DFT results

crystal & symmetry & system & theory & remark & result & experiment \\
\hline
Mo$_{8}$Pd & #139 & - & PBEsol & - & electronic DOS in a window of about ±0.2 eV centered on the Fermi energy 0.962 states/eV per atom; Hill shear modulus 80.83 GPa; polycrystalline Young's modulus (Hill) 219.9 GPa; elastic stiffness c11 352.3 GPa; elastic stiffness c12 234.2 GPa; elastic stiffness c13 192.0 GPa & - \\
AuCuPd$_{2}$Sn$_{2}$ & #156 & under uniaxial strain of -0.5% in the [1$\bar{1}$00] direction & GAM & - & volume per atom 17.7 Å^3/atom & - \\
NiPdPt$_{5}$Si$_{2}$ & #119 & - & BEEF-vdW & - & computed VBM–CBM gap 0.00 eV & - \\
Te$_{2}$O$_{2}$SeS & Pm, monoclinic & - & HSE06+D3 & - & computed lowest direct band-gap energy E$_{dir}$ 2.454 eV; median optical transition energy 5.217 eV & - \\
CoNiO$_{4}$Zn & #74 & - & PET-OMat-S (machine-learned potential) & without LO-TO splitting & highest-frequency Γ mode without LO–TO splitting 640 cm^-1 & - \\
AuPTe & Cm & +2.4% uniaxial strain along [010] & M06-SX & doubtful & average Fermi velocity 8.058 10⁵ m/s & - \\
Al$_{4}$CdIr$_{4}$Rh$_{4}$Sc$_{3}$ & #215 & - & r2SCAN & - & ΔH$_{f}$ -0.99 eV atom⁻¹ & - \\
CoCr$_{5}$ & #65 & - & WC & doubtful & electronic DOS in a window of about ±0.2 eV centered on the Fermi energy 0.682 states/eV per atom; spin polarization near the Fermi level 49.99 %; largest on-site spin moment 1.213 μB & - \\
CCo$_{2}$Sc & #180 & uniaxial ε_[1$\bar{1}$00] = +2.4%, ε$_{⊥}$ = 0 & r2SCAN & - & average distance from each atom to its closest neighbor 2.059 Å; shortest center-to-vertex distance in the Sc coordination polyhedron 2.622 Å; longest center-to-vertex distance in the Sc coordination polyhedron 2.926 Å & - \\
CMo$_{10}$Si$_{6}$ & #162 & - & PET-OMat-S (machine-learned potential) & - & ΔH$_{f}$ -0.33 eV atom⁻¹ & - \\
LiTe$_{2}$Yb & #227 & - & PBEsol & - & polycrystalline shear wave velocity 1.901 km s⁻¹; θ$_{D}$ from elastic constants 209.8 K & - \\
C$_{2}$N$_{2}$S$_{2}$Se & #62 & at a pressure of 0.5 GPa & r²SCAN+D4 & - & reciprocal of the direction-averaged inverse hole effective mass 2.114 m0 & - \\
WP2 & Cmc21 & - & OFR2 & - & volume per atom 14.7 Å^3/atom & volume = 14.64 Å³/atom (diffraction) \\
Hf2ZrMoO8 & P-42m & - & PBEsol & - & computed VBM–CBM gap 0.87 eV & - \\
IrNiZn$_{6}$ & #25 & - & r²SCAN+rVV10 & - & electronic DOS in a window of about ±0.2 eV centered on the Fermi energy 0.317 states/eV per atom & - \\
Au$_{2}$CuSn$_{4}$ & #166 & with the lattice vectors of Au$_{2}$AgSn$_{4}$ & PET-OMAD-S (machine-learned potential) & - & elastic stiffness c44 15.80 GPa; Hill-averaged Poisson ratio 0.366; v$_{L}$ (polycrystal) 2.902 km s⁻¹; polycrystalline shear wave velocity 1.332 km s⁻¹; θ$_{D}$ from elastic constants 156.2 K & - \\
Ge$_{2}$NbSi$_{2}$W & #12 & +1.6% biaxial strain parallel to (001) & PBEsol & - & electronic DOS in a window of about ±0.2 eV centered on the Fermi energy 0.256 states/eV per atom; energy relative to the unstrained structure 8.849 meV atom⁻¹; direction-averaged in-plane stress σ$_{ip}$ (positive for tension) 6.133 GPa & - \\
ordered Sr$_{0.5}$Ca$_{0.5}$Sn$_{2}$ & #10 & - & WC & without LO-TO splitting & highest-frequency Γ mode without LO–TO splitting 172 cm^-1 & - \\
CdPbHg4Zn2Te8 & Cm & - & HSE06 & - & computed VBM–CBM gap 0.70 eV & - \\
BaBiLi & #194 & - & HSE06 & - & computed VBM–CBM gap 0.99 eV & - \\
CaSeF6 & C2/m & - & r2SCAN & - & photon energy at which the absorption coefficient reaches 10 μm⁻¹ 5.065 eV; 589 nm reflectivity 5.929 %; 589 nm refractive index 1.644; extinction coefficient at 589 nm 0.000; 193 nm refractive index 1.169; extinction coefficient at 193 nm 0.000 & - \\
C$_{3}$H$_{12}$GaN & #160 & - & rVV10 & doubtful: two programs disagree under rVV10 & minimum optical phonon frequency ω$_{min}$ at the Γ point (imaginary modes negative) -71.41 cm^-1 & - \\
tin ditelluride & #140 & with the lattice vectors of PbTe$_{2}$ & PBEsol & - & bulk modulus B 36 GPa & - \\
I$_{4}$MgV & #12 & parallel spins & rev-vdW-DF2 & - & unit-cell parameter a 7.119 Å; length of lattice vector b 4.110 Å; c 13.69 Å; crystal density 4.908 g/cc; average distance from each atom to its closest neighbor 2.875 Å & - \\
Al$_{2}$CoFeIr$_{2}$Sc$_{2}$ & #115 & - & r2SCAN & - & computed VBM–CBM gap 0.00 eV & - \\
Ba3As2S8 & P-3m1 & -0.75% biaxial strain in the (0001) plane & r2SCAN & - & reciprocal of the direction-averaged inverse hole effective mass 0.746 m0; median optical transition energy 6.503 eV; energy relative to the unstrained structure 0.896 meV atom⁻¹; direction-averaged in-plane stress σ$_{ip}$ (positive for tension) -0.625 GPa & - \\
Ni$_{3}$Pd$_{3}$Pt$_{2}$ & #160 & - & EAM (force field) & - & volume per atom 13.4 Å^3/atom & - \\
O$_{6}$VW$_{2}$ & #136 & - & r2SCAN & - & electronic DOS in a window of about ±0.4 eV centered on the Fermi energy 0.304 states/eV per atom; spin polarization near the Fermi level 43.30 %; Hill shear modulus 127.6 GPa; polycrystalline Young's modulus (Hill) 330.2 GPa; elastic stiffness c11 383.1 GPa; elastic stiffness c12 267.8 GPa & - \\
B$_{7}$GaN$_{8}$ & #44 & - & r²SCAN+D3(BJ) & - & m$_{e}$* 0.62 m0 & - \\
Co$_{2}$Ga$_{3}$ & #164 & uniaxial ε_[0001] = +2%, ε$_{⊥}$ = 0 & SevenNet-0 (machine-learned potential) & - & energy relative to the unstrained structure 3.970 meV atom⁻¹; tension-positive uniaxial stress 4.572 GPa & - \\
Ag$_{2}$Cu$_{7}$ & #162 & [0001]–[1$\bar{1}$00] shear strain: +4.5% & HSE06 & - & electronic DOS in a window of about ±0.2 eV centered on the Fermi energy 0.203 states/eV per atom & - \\
AlMo$_{5}$ & #65 & +1.5% (010) biaxial strain, out-of-plane dimension fixed & PBEsol & - & computed VBM–CBM gap 0.00 eV & - \\